- In2PCl (space group Pmn21, orthorhombic): HSE06@PBE calculated band gap 0.87 eV
- Bi2InSbS6, freestanding sheet: HSE06@PBE calculated band gap 1.60 eV
- BaAgAs (space group P63/mmc, hexagonal): TPSS calculated band gap 0.00 eV
- K2TaCl6 (space group Fm-3m), +3% uniaxial strain along [110], other dimensions held: r2SCAN density of states within about 0.2 eV of the Fermi level 0.865 states/eV per atom, energy relative to the unstrained cell 1.669 meV/atom, uniaxial stress, positive in tension 0.755 GPa
- Co3Ni2Pd (space group P-3m1, trigonal): PBE density of states within about 0.2 eV of the Fermi level 1.169 states/eV per atom, spin polarisation near the Fermi level -71.27 %, largest spin moment on one atom 1.834 μB
- Zr5CuSn3 (space group P63/mcm, hexagonal), +3% strain applied along the [0001] axis: r2SCAN mean transverse strain -0.540 %
- CdI2-type ferrous bromide: PW91 density of states within about 0.2 eV of the Fermi level 0.901 states/eV per atom, mean Fermi velocity 1.321 10⁵ m/s, spin polarisation near the Fermi level -100 %, largest spin moment on one atom 3.555 μB; vs experiment: ordered moment 4.2 μB (for Fe, 4.2 K)
- Y2Mn2O7 (space group Fd-3m, cubic), biaxial ε_∥ = -1.5%, (001) plane: PBEsol (remark: doubtful) hole mass (harmonic mean over directions) 1.874 m_e
- Zn3S2Te (space group I-4m2, tetragonal): PET-OMAD-S (machine-learned potential) bulk modulus 65 GPa
- SnGeSSe3 (space group P3m1, trigonal), biaxial ε_∥ = -1.6%, (0001) plane: r2SCAN+D3(BJ) strain normal to the (0001) plane 1.209 %
- antifluorite sodium sulphide: PBE calculated smallest direct gap 2.543 eV
- Cu2In2S3Se (space group C2), +0.5% uniaxial strain along [010]: PBEsol lowest optical phonon at the zone centre (negative if imaginary) 66.58 cm⁻¹
- TiMo (space group R-3m, rhombohedral): r2SCAN density of states within about 0.2 eV of the Fermi level 1.068 states/eV per atom
- Bi2S3 (bismuth(III) sulfide), freestanding sheet: HSE06 electron affinity 4.23 eV
- B1 lanthanum monosulfide: SevenNet-0 (machine-learned potential) highest zone-centre vibration of the computed cell 267.9 cm⁻¹
- CoNi4Si10 (space group R-3m, rhombohedral), -1% strain applied along the [0001] axis: MACE-MPA-0 (machine-learned potential) energy relative to the unstrained cell 0.799 meV/atom, uniaxial stress, positive in tension -1.943 GPa
- Mn2FeNi3 (space group Pmmm), +4.5% shear strain between [010] and [100]: PET-OMat-S (machine-learned potential) energy relative to the unstrained cell 7.594 meV/atom, shear stress 4.563 GPa
- Hf2As2S (space group P-3m1): r2SCAN volume 23.9 Å³ per atom
- ordered Hf0.25Zr0.75Se2 (space group Cmmm, orthorhombic): vdW-DF2 (remark: doubtful) density of states within about 0.4 eV of the Fermi level 0.382 states/eV per atom
- alpha-PbO2-type SnO2 (space group Pbcn): PBE (remark: doubtful) hole mass (harmonic mean over directions) 2.157 m_e
- VPt2Se6 (space group C2/m, monoclinic), biaxial ε_∥ = -3%, (001) plane: PBE+D3(BJ) magnetic moment 0.14 μB per atom
- In2Ga2SSe3 (space group P3m1, trigonal), +2% equibiaxial strain in (0001), other strain components zero: HSE06@PBE calculated smallest direct gap 0.975 eV
- V3SSe2Te3, freestanding sheet: rev-vdW-DF2 magnetic moment 0.28 μB per atom
- LaScNiO4 (space group I4mm), at 4 GPa: PBEsol magnetic moment 0.06 μB per atom
- PtAgRu3 (space group R3m, rhombohedral): LDA density of states within about 0.2 eV of the Fermi level 1.031 states/eV per atom
- Hf4Ir7Co (space group C2/m, monoclinic): PBEsol density of states within about 0.4 eV of the Fermi level 0.995 states/eV per atom
- ordered AlAs0.5Sb0.5 (space group P3m1, trigonal): PBE elastic constant C33 121.3 GPa, elastic constant C44 26.42 GPa, Poisson's ratio (Hill average) 0.259, Vickers hardness (empirical estimate) 4.884 GPa, longitudinal speed of sound in a polycrystal 5.057 km/s, transverse speed of sound in a polycrystal 2.882 km/s
- Ge2SbGaTe5 (space group P3m1), -1.2% biaxial strain in the (0001) plane: rev-vdW-DF2 volume 28.1 Å³ per atom
- SiO2 (space group Fddd), +1.2% uniaxial strain along [001]: HSE06@PBE calculated smallest direct gap 7.512 eV; vs experiment: unstrained SiO2 (P42/mnm): optical gap 8.75 eV (single crystal, 290 K, optical absorption threshold)
- Li2NiMn3O8 (space group R-3m, rhombohedral), biaxial ε_∥ = -0.5%, (0001) plane: SevenNet-l3i5+D3(BJ) (machine-learned potential) (remark: not the ground state) volume 10.0 Å³ per atom
- ordered InCl0.5I0.5 (space group Amm2, orthorhombic), biaxial ε_∥ = +1.2%, (001) plane: GLLB-SC hole mass (harmonic mean over directions) 0.344 m_e
- ordered NiAs0.5Sb0.5 (space group P-6m2, hexagonal), pressurized to 2 GPa: PBE change in volume -1.584 %